Simulation summary

DFT (r2SCAN) predicts that RbClF (#139) has a calculated band gap of 3.35 eV.

DFT (PBEsol) predicts that ordered Hg0.4Zn0.6S (#160) (uniaxial [11-20] strain of +1%) has an energy relative to the unstrained cell of 0.423 meV/atom and a uniaxial stress, positive in tension of 0.630 GPa.

DFT (r2SCAN) gives RbKO2 (C2/c) (+1.5% uniaxial strain along [001]) an energy relative to the unstrained cell of 0.428 meV/atom and a uniaxial stress, positive in tension of 0.455 GPa.

DFT-LDA gives CsC2O2 (#12) a calculated smallest direct gap of 2.698 eV.

mTASK gives Ag2SnTe3 (Cmc21) a calculated band gap of 0.48 eV. As measured, Ag2SnTe3 (phase not stated) has a band gap of 0.08 eV (electrical).

PET-OMat-S+D3(BJ) (machine-learned potential) predicts that 3R-AgInO2 (uniaxial strain ∥ [11-20]: -3%, transverse dimensions constant) has a lowest optical phonon at the zone centre (negative if imaginary) of 74.42 cm⁻¹.

GAM predicts that ScNiCoIn (F-43m) (on the lattice of ScIrCoIn) has a density of states within about 0.2 eV of the Fermi level of 0.525 states/eV per atom, a mean Fermi velocity of 3.911 10⁵ m/s, a spin polarisation near the Fermi level of 9.46 % and a largest spin moment on one atom of 1.205 μB.

SevenNet-0 (machine-learned potential) gives Nb2IrPd (#123) an elastic constant C44 of 71.93 GPa, a Poisson's ratio (Hill average) of 0.397, a longitudinal speed of sound in a polycrystal of 4.681 km/s, a transverse speed of sound in a polycrystal of 1.938 km/s and an elastic Debye temperature of 257.1 K.

vdW-DF-cx gives CrNi2Pd (P4/mmm) a density of states within about 0.2 eV of the Fermi level of 1.195 states/eV per atom, a mean Fermi velocity of 2.225 10⁵ m/s, a spin polarisation near the Fermi level of 76.27 % and a largest spin moment on one atom of 2.334 μB.

DFT (PBEsol) predicts that MgSiAs2 (#33) (remark: without LO-TO splitting) has a highest zone-center phonon of 400 cm⁻¹.

hybrid DFT (HSE06) predicts that LaScNi2Sn2 (#164) (under 3 GPa) has a calculated band gap of 0.00 eV.

DFT (PBEsol) gives ScPd2Mg2 (#164) a resistivity times mean free path, ρλ (in the basal plane) of 12.68 10⁻¹⁶ Ω m², a resistivity times mean free path, ρλ (along c) of 10.46 10⁻¹⁶ Ω m², a Poisson's ratio (Hill average) of 0.327, a longitudinal speed of sound in a polycrystal of 4.869 km/s, a transverse speed of sound in a polycrystal of 2.470 km/s and an elastic Debye temperature of 308.1 K.

DFT (r2SCAN) predicts that VPdNi2Ge2 (#99) (under 15 GPa) (remark: without LO-TO splitting) has a highest zone-center phonon of 336 cm⁻¹.

DFT (PBEsol) gives AuBiS2 (#166) ((0001) in-plane biaxial strain of +1.5%, no out-of-plane cell relaxation) a calculated band gap of 0.53 eV.

hybrid DFT (HSE06) gives W2Ni (#140) a calculated band gap of 0.00 eV.

DFT (PBEsol) gives Ga9NAs8 (#157) (+2.4% (10-10) biaxial strain) a volume of 21.9 Å³ per atom.

DFT (PBEsol) gives L12 Fe3Ge a volume of 11.5 Å³ per atom. Measurements on Fe3Ge (P63/mmc) find a volume of 12.21 Å³/atom (diffraction).

DFT (PBEsol) predicts that NaGaIn2I6 (R-3) has a volume of 37.5 Å³ per atom.

SevenNet-l3i5 (machine-learned potential) predicts that palmierite-type Ba3Nb2O8 (R-3m) has a volume of 18.2 Å³ per atom. In the lab, Ba3Nb2O8 (R-3m) shows a volume of 17.29 Å³/atom (diffraction).

DFT (r2SCAN) gives Ag2MgSiO4 (#121) (remark: without LO-TO splitting) a highest zone-center phonon of 873 cm⁻¹.

hybrid DFT (HSE06) predicts that MgCd2Zn2S5 (#44) (-1% (001) biaxial strain) has a volume of 22.4 Å³ per atom.

PET-OMat-S (machine-learned potential) gives La2Co3Ge (#166) (remark: without LO-TO splitting) a highest zone-center phonon of 239 cm⁻¹.

HSE06+D3 gives C2BiO3 (#12) (-1.6% (100) biaxial strain) a longest distance from Bi to its first shell of neighbours of 2.367 Å and a strain normal to the (100) plane of 1.396 %.

DFT (r2SCAN) gives Ca2AsH (#164) (remark: without LO-TO splitting) a highest zone-center phonon of 519 cm⁻¹.

DFT (PBEsol) predicts that ZrCo3Al2 (P4/mmm) has a formation energy of -0.47 eV per atom.

MACE-MPA-0 (machine-learned potential) gives TiAlCu2 (#129) a shear modulus (Hill average) of 49.33 GPa, a Young's modulus (Hill average) of 131.6 GPa, an elastic constant C11 of 161.3 GPa, an elastic constant C12 of 106.2 GPa, an elastic constant C13 of 123.6 GPa and an elastic constant C33 of 159.4 GPa.

DFT-LDA gives Hg3Se2Te (#5) a calculated smallest direct gap of 0.468 eV.

PET-OMAD-S+D3(BJ) (machine-learned potential) predicts that Cu3NbSe3Te (#160) has a formation energy of -0.31 eV per atom.

DFT-LDA gives Y2ZrN3 (#139) a formation energy of -2.14 eV per atom.

MS2 predicts that Zr2MoPd (#225) has a density of states within about 0.2 eV of the Fermi level of 0.447 states/eV per atom.

DFT (PBEsol) gives Ti6PtAg (Pm-3) (remark: doubtful: the average over energy may be far from the value at the Fermi level itself, and can even change the other way) a density of states within about 0.2 eV of the Fermi level of 1.176 states/eV per atom.

PET-MAD-S 1.6 (machine-learned potential) gives Ti3NbRu4 (#47) a formation energy of -0.71 eV per atom.